Task: estimate the r2SCAN+rVV10 with independent particles and HSE06's gap result for AgCd2AlSe4 (space group #121).
Answer: ε_∞ (IPA) 6.02, polarization anisotropy of the absorption onset 0.18 eV and absorption coefficient at 589 nm 2.57 per μm

Experimentally, Si3N4 (P63/m) has a refractive index of 2.05 (β, at 589 nm, least principal value).
Task: estimate the r2SCAN, of the electrons alone, at long wavelengths result for β-Si3N4 (space group #176).
Answer: index of refraction (n) 2.001 and linear birefringence 0.021

Task: estimate the r2SCAN result for Nd3Gd(BO3)4 (space group #1) (remark: 4f moments left out; the magnetic order is undecided).
Answer: maximum local moment m_max 6.87 μB, net magnetization 0.34 T and min(E_non-FM) − E_FM 0.0 meV per magnetic atom

Task: estimate the r2SCAN+rVV10 result for BeCdSi2As4 (space group #7).
Answer: E_f -0.21 eV atom⁻¹

Q: What does r2SCAN+rVV10 give for Na2CaTeBr2 (space group #139)?
A: The calculated Kane energy at the minimum direct band gap is 4.69 eV.

When PbS (rocksalt, Fm-3m) is measured, the smallest direct gap is 0.41 eV (300 K).
Task: estimate the HSE06 result for PbS (space group #62).
Answer: calculated E_g^dir 1.75 eV

Q: What does an independent-particle absorption spectrum (r2SCAN, shifted to HSE06's gap) give for BaNb6O16 (space group #38)?
A: The birefringence at 589 nm is 0.354, the index of refraction n for 589 nm light is 2.40 and the calculated offset of the absorption edge above E_g is 0.79 eV.

Q: What does r2SCAN+U+rVV10 give for Ag2MnCl4 (space group #65)?
A: The density ρ is 4.24 g/cc and the energy relative to competing phases is 16 meV per atom.

Experiment gives Tl2SnAs2S6 (P-3) a band gap of 1.68 eV (powder, diffuse reflectance).
Task: estimate the HSE06 result for erniggliite (Tl2SnAs2S6).
Answer: calculated E_g^dir 1.78 eV

Task: estimate the r2SCAN result for 2H Cu3Al martensite.
Answer: net spin moment 0.00 μB/atom

Q: What does r2SCAN give for BaZnPF (space group #129)?
A: The net spin moment is 0.00 μB/atom.

Task: estimate the r2SCAN result for Na4AuPbSb (space group #160).
Answer: net spin moment 0.00 μB/atom

Task: estimate the HSE06 result for KSe (space group P-62m).
Answer: calculated bandgap 1.71 eV

Q: What does HSE06 give for In5As3S3 (space group #25)?
A: The net spin moment is 0.00 μB/atom.

Q: What does HSE06 give for NaAgF4 (space group #140)?
A: The net spin moment is 0.00 μB/atom.

Q: What does time-dependent r2SCAN give for MgOsB4 (space group #55)?
A: The TDDFT principal electron energy-loss peak position is 22.9 eV.

Task: estimate the r2SCAN+rVV10, from the optical spectrum result for Na8Ni3Ga4 (space group P4/nmm).
Answer: free-carrier plasma energy 5.03 eV

Task: estimate the r2SCAN result for YP5 (space group #11).
Answer: E_f -0.66 eV atom⁻¹

Q: What does HSE06 give for TlIn(BO3)2 (space group #148)?
A: The E_f is -1.86 eV atom⁻¹.

In the lab, Ag2Se (P212121) shows a volume of 19.86 Å³/atom (290 K, diffraction).
Task: estimate the r2SCAN+rVV10 result for Ag2Se (space group #14).
Answer: cell volume per atom 19.8 Å³ per atom

Q: What does r2SCAN+rVV10 give for Ca2BeI4Br2 (space group #8)?
A: The E_f is -1.52 eV atom⁻¹.

Q: What does r2SCAN+rVV10 with independent particles and HSE06's gap give for Cs2PtS2 (space group #71)?
A: The ε_∞ (IPA) is 5.38, the polarization anisotropy of the absorption onset is 0.35 eV, the theoretical maximum solar cell efficiency for a film 500 nm thick is 6.4 % and the absorption coefficient at 589 nm is 0.00 per μm.

Experiment gives NbN (Fm-3m) a plasma energy of 7.17 eV (film, 295 K, Drude-Lorentz fit to published optical spectra).
Task: estimate the r2SCAN result for δ′-NbN (space group P63/mmc).
Answer: lowest principal value of ρ_e-ph at room temperature from the r2SCAN functional 15.24 μΩ cm, maximum-to-minimum directional resistivity ratio from the r²SCAN functional 1.28, phonon-limited electrical resistivity at 77 K from the Ziman formula 1.25 μΩ cm, temperature coefficient of the phonon-limited resistivity at room temperature in r2SCAN 0.46 % per K, electron transport lifetime τ_tr at room temperature (Drude model, r2SCAN) 28.6 fs and unscreened plasma frequency ω_p from the r²SCAN functional 3.10 eV

In experiments on MoO2 (P21/c), the formation enthalpy is -588.2 kJ/mol.
Task: estimate the r2SCAN result for MoO2 (space group #60).
Answer: E_f -2.06 eV atom⁻¹

Experiment gives Sb2S3 (Pnma) a density of 4.64 g/cm³ (black, 298 K) and a cohesive energy of 3.12 eV per atom (heats of formation).
Task: estimate the r2SCAN+rVV10 result for stibnite Sb2S3.
Answer: density ρ 4.57 g/cc, energy relative to competing phases -68 meV per atom and atomisation energy per atom 3.28 eV atom⁻¹

Task: estimate the r2SCAN result for α-TiNBr.
Answer: minimum energy separation to the next conduction band for states near the CBM 1.27 eV, smallest energy separation to the next band among states near the valence band maximum 0.15 eV, abs(E_c↑ − E_c↓) 0.00 eV, depth of the highest opposite-spin valence state below the valence band maximum 0.00 eV and r²SCAN mean in-plane hole mass 0.25 mₑ

Q: What does r2SCAN give for Ba2Ca(BO3)2 (space group #12)?
A: The electronic part of the relative permittivity (ε_el) is 3.22, the min. optical phonon freq. (Γ point) is 78 cm-1 and the top of the phonon spectrum at Γ with the LO–TO correction applied is 1332 cm-1.

Q: What does r2SCAN+rVV10 give for Tl2GeI4 (space group #18)?
A: The cell volume per atom is 39.4 Å³ per atom.

Q: What does PBEsol give for antiperovskite Fe3RhN?
A: The lowest principal resistivity ρ_min at room temperature (phonon scattering only) is 29.04 μΩ cm, the mean current spin polarization ⟨P⟩ (e-ph scattering only) is 39 %, the magnitude of the mean phonon-limited current spin polarization is 39 % and the maximum current spin polarization in any direction (electron–phonon scattering only) is 39 %.

Task: estimate the PBEsol result for LiZn2Al (space group #59).
Answer: logarithmic average phonon frequency ω_log 18.9 meV and electron–phonon coupling constant times mean square phonon energy 157 meV²

Task: estimate the r2SCAN result for SrCd2P2 (space group #164).
Answer: average effective mass of the heavier carrier 0.43 mₑ

Q: What does r2SCAN+rVV10 give for Cs4RbAu2Cl3 (space group #123)?
A: The density ρ is 5.40 g/cc, the energy relative to competing phases is 7 meV per atom and the atomisation energy per atom is 3.06 eV atom⁻¹.